Calculated properties

## SnPbO₃ [C2/m, monoclinic]
PBEsol results
theoretical smallest direct gap: 2.133 eV
experimental value: SnPbO3 (Fd-3m): band gap = 2.8 eV (powder, UV-vis diffuse reflectance)

## Ti₂MgC [R-3m, rhombohedral]
PBEsol+DMFT results
largest lasting moment of a d shell in the paramagnet: 0.074 μB
largest instantaneous moment of a d shell: 1.588 μB
mass enhancement of the quasiparticles: 1.105

## BiYO₂F₂ [P-4m2, tetragonal], neutral yttrium vacancy (V_Y), 24-atom host supercell
DD-RSH-CAM results
theoretical gap between filled and empty levels: 2.668 eV
net spin moment of the cell: 1 μB
largest spin moment on one atom: 0.266 μB

## (100) CdAg₂GeS₄ surface [I-42m, tetragonal], 13.9 Å thick film
PET-MAD-S 1.6 (machine-learned potential) results
surface energy: 0.7 J/m2

## Ge₅Si [C2, monoclinic]
r2SCAN results
lattice constant a: 8.340 Å
lattice constant b: 8.354 Å
lattice constant c: 7.032 Å

## Y₄SiPTe₂ [P2/m, monoclinic]
PBEsol results
transverse speed of sound in a polycrystal: 2.905 km/s
elastic Debye temperature: 325.4 K

## InAu₅Ca₄ [P4/mmm, tetragonal]
HSE06 results
remark: doubtful: it includes the strain energy of another functional's geometry
energy of formation: -0.6 eV/atom

## YScGa, (100) film, about 8 Å thick (on the ordered crystal's own axes), with Cd for the outermost Ga
SG4 results
work function: 3.6 eV

## (11-20) AlAuNiZr surface [P-3m1, trigonal], 10.6 Å thick film
r²SCAN+rVV10 results
density of states within about 0.2 eV of the Fermi level: 0.569 states/eV per atom

## (110) Sn₆GaBa₂ surface [Fm-3m, cubic], 7.2 Å thick film
r2SCAN results
surface energy: 0.4 J/m2

## TiW2 [I4/mmm], (001) surface, 4.7 Å film
r²SCAN+SOC results
theoretical band gap: 0.0 eV

## Mo2AsP [Pmc21]
optPBE-vdW results
volume: 16 Å³/atom